ZrSiS (P4/nmm): calculated and measured properties

Volume. Measurements give 16.95 Å³/atom (diffraction) and 16.86 Å³/atom (diffraction). Calculations give 16.22 Å³/atom with LDA, 17.08 Å³/atom with PET-MAD-S 1.6 (machine-learned potential), 16.73 Å³/atom with PBEsol, at 300 K with vibrations, on the crystal relaxed again in that, 17.21 Å³/atom with BEEF-vdW, 17.9 Å³/atom with vdW-DF, 16.82 Å³/atom with HSE, 17.27 Å³/atom with r²SCAN, at 300 K with vibrations, 16.95 Å³/atom with optB86b-vdW, 18.08 Å³/atom with BLYP, 16.49 Å³/atom with HSEsol, 17.13 Å³/atom with GGA-PBE, 16.57 Å³/atom with GGA-PBEsol, 16.99 Å³/atom with r²SCANh and 16.81 Å³/atom with PBE0.

Plasma energy. In the lab it is 1.08 eV (along c, by polarised reflectivity), 2.98 eV (in the basal plane, 300 K, Drude fit to infrared conductivity) and 3.17 eV (in the basal plane, 295 K, polarised reflectivity). Calculations give 2.52 eV with r²SCAN, 2.58 eV with r²SCAN, from the optical spectrum and 2.65 eV with r²SCAN+rVV10, from the optical spectrum.

Resistivity at 300 K. Measurements give 19.4 μΩ cm (tetragonal layered, single crystal, in the basal plane, 300 K, electrical transport) and 15 μΩ cm (tetragonal layered, single crystal, in the basal plane, 300 K, electrical transport). Calculations give 19.18 μΩ cm with r²SCAN.